tetragonal ZrOS | r2SCAN | theoretical density: 5.60 g/cm3 | decomposition energy (negative if stable): 29 meV per atom | cohesive energy E_c: 6.60 eV atom⁻¹ [expt.: ZrOS (phase not stated): density = 4.87 g/cm³]
V₂MgSe₄ (space group P2/c) | r2SCAN+rVV10 | magnetic moment: 0.57 Bohr magnetons per atom
Na2IrO4 (space group Pbca) | HSE06 (remark: the magnetic order is undecided) | magnetic moment: 0.00 Bohr magnetons per atom
Fe₁₂CsSi₁₆O₄₈ (space group C2) | r2SCAN+U+rVV10 | theoretical density: 3.39 g/cm3 | decomposition energy (negative if stable): 32 meV per atom
Mn3Pd (space group P63/mmc) | r2SCAN | elastic shear modulus: 54 GPa | E: 137 GPa
Sc₄B₃Bi (space group Cmme) | r2SCAN | magnetic moment: 0.00 Bohr magnetons per atom
CoAgCaF₆ (space group C2/c) | r2SCAN+U | volume: 14.1 Å^3/atom
FeMn₂LiO₄ (space group Ama2) | r2SCAN+U | ΔH_f: -1.92 eV atom⁻¹
NiO (space group P6₃/mmc) | r2SCAN+U | elastic shear modulus: 97 GPa | E: 253 GPa [expt.: NiO (Fm-3m): shear modulus = 84 GPa (298 K, fully dense), Young's modulus = 231.9 GPa (single crystal, 298 K)]
PdScB (space group Cmmm) | r2SCAN | elastic shear modulus: 95 GPa | E: 237 GPa
Al₈Mn₄Y (space group I4/mmm) | r2SCAN | ΔH_f: -0.37 eV atom⁻¹
MgZn3Se4 (space group P-43m), (100) surface | r2SCAN | surface energy γ: 0.56 J/m²
L12 Fe₃Ge | r2SCAN+rVV10 | calculated electronic band gap: 0.00 eV
Ta₇B₂ (space group I4̄m2) | r2SCAN | ΔH_f: -0.39 eV atom⁻¹
Mo₃In₂O₈ (space group P3m1) | the learned potential PET-MAD, at its own relaxed structure and not DFT's | equilibrium volume predicted by a machine-learned interatomic potential: 16.08 Å^3/atom | ML-potential energy of formation for structures optimised with the same potential: -1.878 eV atom⁻¹ | ΔE_MLIP vs. competing phases (all phases MLIP-relaxed): 59 meV per atom
LaMnRhO4 (space group Pnma) | r2SCAN+U | ΔH_f: -2.23 eV atom⁻¹
NaAlC₂O₆ (space group R3̄) | G0W0 from r2SCAN, before the exciton | calculated E_g (G0W0, no excitonic correction): 8.91 eV
Zr₂HfO₆ (space group P2₁/c) | r2SCAN | ΔH_f: -3.76 eV atom⁻¹
CoLaSrSbO₆ (space group Pc) | r2SCAN+U | calculated electronic band gap: 3.19 eV
MoCaSrTe₄ (space group P2/m) | r2SCAN | magnetic moment: 0.00 Bohr magnetons per atom
Ti₃Sc₂NiN₆ (space group C2/m) | r2SCAN | theoretical density: 4.87 g/cm3 | decomposition energy (negative if stable): 54 meV per atom | cohesive energy E_c: 6.29 eV atom⁻¹ | total DOS at the Fermi energy: 0.19 per eV per atom
Ag₂Pd₅Si₃ (space group P2₁/m) | r2SCAN | theoretical density: 9.30 g/cm3 | decomposition energy (negative if stable): 43 meV per atom | cohesive energy E_c: 4.49 eV atom⁻¹ | total DOS at the Fermi energy: 0.17 per eV per atom
ScBi₃O₆ (space group R3̄) | r2SCAN | magnetic moment: 0.00 Bohr magnetons per atom
Sc3Fe2Si3 (space group Cmcm) | r2SCAN | elastic shear modulus: 85 GPa | E: 203 GPa